Calculations on Sm4Si2O7Te3 (space group I41/amd) with r2SCANh (remark: without LO-TO splitting) yield a highest phonon wavenumber at q = 0 (without LO–TO splitting) of 978 1/cm.
Calculations on MgWO4 (space group C2/m) with r2SCANh (remark: without LO-TO splitting) yield a highest phonon wavenumber at q = 0 (without LO–TO splitting) of 1037 1/cm. Measurements on MgWO4 (P2/c) find a highest zone-centre phonon of 917 cm⁻¹ (Raman spectroscopy).
Calculations on Sb4O2TeSeS2 (space group Cm, monoclinic) with HSE06+D3 (remark: without LO-TO splitting) yield a highest phonon wavenumber at q = 0 (without LO–TO splitting) of 618 1/cm.
With r²SCAN, we obtain for La2BeO4 (space group P21/c, monoclinic) (remark: without LO-TO splitting) a highest phonon wavenumber at q = 0 (without LO–TO splitting) of 817 1/cm.